Computed values

Calculations on LiAlO2 in I-42d (I-42d order) with r²SCAN yield a volume per atom of 10 Å3/atom. Experiment gives LiAlO2 (P41212) a volume of 10.43 Å³/atom (345 K, diffraction).